Computed values

Experimentally, CdZn3O4 (alloy, P63mc) has a band gap of 2.46 eV (film, near-band-edge luminescence). When Br substituting for O (site 1 of 3) in CdZn3O4 (Pmn21) (1 in 16) is calculated with MS-B86bl, the calculated widest gap in the density of states around E_F is 0.532 eV and the calculated occupied-unoccupied gap is 0.000 eV.
We ran DFT-HSE06 on HfV2O6 (#12) and found that its unit cell dimension a is 10.41 Å, its length of lattice vector b is 3.388 Å and its lattice constant c is 7.019 Å.